First-principles data

FeCoSi₂ [P2₁, monoclinic] | r2SCAN | atomic volume: 10.7 Å^3/atom
TbNi₂P₂ [I4/mmm, tetragonal], hydrogen interstitial | r2SCAN (remark: 4f moments left out) | interstitial hydrogen binding energy: -1.19 eV | change in cell volume induced by one extra hydrogen atom: 4.0 Å3 | change in total magnetization of the cell upon insertion of one H atom: 0.00 Bohr magnetons
Li₂CaMgF₆ [I4₁/acd, tetragonal] | r2SCAN | E_f: -3.66 eV/atom
NbSe₂Cl₂ [C2/m, monoclinic] | r²SCAN+rVV10 | atomic volume: 23.4 Å^3/atom; vs measured: NbSe2Cl2 (P-1): volume 23.68 Å³/atom (diffraction)
Cs₂HfO₃ [Cmcm, orthorhombic] | HSE06 | total magnetic moment per atom: 0.00 μB per atom
Ca2Ir2Si [C2/c], (111) surface | r2SCAN | surface energy: 1.19 J/m^2
GaSb doped to 10^19.2 cm⁻³ with beryllium, grown at 700 °C in 10^−1 bar of hydrogen with the anion chemical potential a fraction 0.8 of the way from the anion-poor to the anion-rich limit, and subsequently annealed at 400 °C | VASP (PBEsol) | log10 p (cm^-3): 19.46 | acceptor depth: 0.0100 eV | log₁₀ of the solubility C_sol in cm⁻³: 20.50 | dopant chemical potential relative to saturation: -0.572 eV
Li2Pt [P6/mmm] | PBE | total magnetic moment per atom: 0.00 μB per atom
BaSrCaPt3 [Cmcm], (010) surface | r²SCAN+rVV10 | surface energy: 0.66 J/m^2
Cs₂YbI₂Br₂ [I4/mmm, tetragonal], (1 1 2) facet | r²SCAN+rVV10 (remark: may be polar) | surface energy: 0.39 J/m^2
HoTe3 [Cmcm] | r²SCAN+rVV10 | layer exfoliation energy: 23.0 meV Å⁻² | E_exf (no vdW term): 6.4 meV Å⁻²
ThOSe [P4/nmm, tetragonal] | HSE06 | theoretical electronic band gap: 1.57 eV; vs measured: band gap 1.65 eV (single crystal, single-crystal optical absorption)
B₂SeS [P-3m1, trigonal] | HSE06 | theoretical electronic band gap: 2.63 eV
BaScSn [P4/nmm, tetragonal] | PBE | maximum local magnetic moment: 0.31 Bohr magnetons | saturation magnetisation μ_0M_s: 0.08 T | Fermi-level spin polarization magnitude: 28 % | energy change from FM to the most stable non-FM ordering: 8 meV per magnetic atom
D011 NiAl₃ | r2SCAN | theoretical density: 4.07 g cm⁻³ | energy relative to the most stable decomposition products: -11 meV/atom | atomisation energy per atom: 4.27 eV/atom | total DOS at the Fermi energy: 0.28 per eV per atom; vs measured: density 3.957 g/cm³ (X-ray)
NbOBrF₂ [P2₁, monoclinic] | r²SCAN+rVV10 | E_f: -2.67 eV/atom
AlAs, doped with 10^19.12 cm⁻³ Be and 10^19.1 cm⁻³ Te, grown at 900 °C with anion share 0.34 | HSE (33% exact exchange) defect energies in mass action (remark: in holes, at the solubility limit) | log10 of the maximum achievable doping in cm⁻³: 17.60
CuGaO2, doped with 10^20.5 cm⁻³ Mg and 10^20.5 cm⁻³ In, grown at 1100 °C with anion share 0.55 and copper share 1 | Our DFT code (r²SCAN) (remark: a lower limit) | log₁₀ of the solubility C_sol in cm⁻³: 21.50
Si with 4×10¹³ cm⁻³ Al at +0.3% strain | effective-mass theory with HSE06 parameters and dopant level, in ionisation statistics | carrier freeze-out point: 57.4 K
orthorhombic Ba₂P₂O₇ | r2SCAN | theoretical density: 4.10 g cm⁻³ | energy relative to the most stable decomposition products: -25 meV/atom | atomisation energy per atom: 5.81 eV/atom; vs measured: density 3.9 g/cm³ (orthorhombic, 293 K)
ZrAl₄ [Imma, orthorhombic] | r2SCAN | theoretical electronic band gap: 0.00 eV
ZnWS₄ [I-4, tetragonal] | HSE06 | theoretical Eg^dir: 1.92 eV
Cs₂S₂ [Immm, orthorhombic] | r²SCAN+rVV10 | atomic volume: 41.5 Å^3/atom; vs measured: volume 43.97 Å³/atom (diffraction)
GaSb at a strain of +1.4% | VASP (mBJ) | log10 of the direct eeh Auger coefficient: -28.56 cm⁶/s | height of the lowest X or L conduction-band minimum: 0.231 eV
GdSAt [Pmmn, orthorhombic] | r²SCAN+rVV10 | maximum local magnetic moment: 6.97 Bohr magnetons | saturation magnetisation μ_0M_s: 0.00 T | energy change from FM to the most stable non-FM ordering: -3 meV per magnetic atom
Mg-doped AlN (10^16.2 cm⁻³) grown at 1200 °C with an anion share of 1 | VASP (PBEsol with hybrid band edges) | acceptor depth: 1.22 eV
Pb₈Zn₃F₂₂ [P1, triclinic] | r2SCAN | theoretical density: 7.80 g cm⁻³ | energy relative to the most stable decomposition products: 5 meV/atom | atomisation energy per atom: 3.97 eV/atom
ZnB2O4 [R-3] | r2SCAN | theoretical electronic band gap: 5.60 eV
H in Cu with 100 ppm Ca at 260 °C | VASP (PBEsol) | migration energy barrier: 0.410 eV | binding energy to the trapping centre: 0.172 eV | log₁₀ of the effective diffusivity D_eff in m²/s: -10.17
SrAlH₅ [Ama2, orthorhombic] | r²SCAN+rVV10 | total magnetic moment per atom: 0.00 μB per atom
ThCr2Si2-type LaCo₂Si₂ [I4/mmm, tetragonal] | r2SCAN | atomic volume: 16.2 Å^3/atom; vs measured: volume 16.27 Å³/atom (diffraction)
Pt₂Te₃ [Pmmn, orthorhombic] | r²SCAN+D4 | total magnetic moment per atom: 0.00 μB per atom